Computed values

Compound; Symmetry; System; expt.; Theory; Result
Sm3MnGaS7; P63; -; -; r2SCAN; V/N 21.6 Å³ per atom
rhombohedral CdInSbTe; R3m, No. 160; -; -; AMSET (on r²SCAN's bands); "electron mobility (μe) in the PD 6697.0 cm2/V·s; μp in the photodiode 294.9 cm2/V·s"
orthorhombic calcium metatantalate; Pnma, No. 62; -; CaTa2O6 (phase not stated): band gap = 4.0 eV; G0W0 with spin-orbit coupling; calculated electronic band gap 5.52 eV
tetragonal FeRu8; I4/mmm, No. 139; -; -; r2SCAN; "volumetric mass density 11.86 g/cc; energy relative to competing phases 131 meV per atom; cohesive energy 5.98 eV/atom; DOS at EF 0.96 per eV per atom"
orthorhombic CdSiAsP; I212121, No. 24; -; -; DD-RSH-CAM with spin-orbit coupling; calculated electronic band gap 1.80 eV
cubic PtPb2 (110); Fm-3m, No. 225; -; -; r2SCAN; surface energy 0.51 J/m²
CaC2-type barium peroxide; -; -; formation enthalpy = -634.2 kJ/mol (298 K, Kubaschewski thermochemical tables); r²SCAN0; E_f -2.07 eV/atom
monoclinic Sr2GaGeP; P21/m, No. 11; -; -; derived from AMSET without the carriers' screening of phonons (r²SCAN's bands fitted to HSE06's, with spin-orbit coupling), and from the phonons' Boltzmann equation (r²SCAN); peak p-type ZT at 600 K with the lattice thermal conductivity scaled from 300 K 0.425
CeRu2Ge2; I4/mmm; -; -; r2SCAN; V/N 18.2 Å³ per atom
cubic Laves phase yttrium dialuminide (311); -; -; -; r2SCAN; electron work function 3.61 eV
rhombohedral Er7IrI12; R-3, No. 148; -; -; HSE06; E_f -1.46 eV/atom
rhombohedral calcium tin oxide; R-3, No. 148; temperature: 300, grain: 20; CaSnO3 (Pnma): thermal conductivity = 0.0302 W/(cm K) (ceramic, 317.9 K, sample density 5.08 g/cm3, water absorption 0.57%, longitudinal heat flow); PBEsol; κ_lat,c (300 K, BTE, PBEsol) 8.44 W m-1 K-1
LiFe2F6; P42nm; temperature: 300; -; HSE06; "proportion of heat-carrying phonon scattering due to 4-phonon interactions at 300 K (Peierls-Boltzmann equation, HSE06 hybrid functional) 10.1 %; phonon MFP at 50% of cumulative κL at 300 K from the HSE06 Boltzmann transport equation 8.0 nm"
orthorhombic BaLu2O4; Cmcm, No. 63; -; -; r2SCAN; bulk modulus B0 133 GPa
Ag6RhF12; R-3; -; -; r2SCAN; V/N 14.6 Å³ per atom
cubic MgBi2; Fd-3m, No. 227; -; -; r²SCAN+rVV10; E_f 0.34 eV/atom